DFT results

When L10 CoPt in P4/mmm (-2% uniaxial strain along [001]) is calculated with r2SCAN, the lattice constant a is 2.691 Å, the lattice constant c is 3.656 Å, the density is 15.93 g/cm³, the mean distance to the nearest neighbour is 2.639 Å, the shortest distance from Pt to its first shell of neighbours is 2.639 Å and the longest distance from Pt to its first shell of neighbours is 2.691 Å. In the lab, unstrained CoPt (P4/mmm) shows a = 2.691, c = 3.684 Å (diffraction). In the lab, unstrained CoPt (phase not stated) shows a density of 15.7 g/cm³ (X-ray density).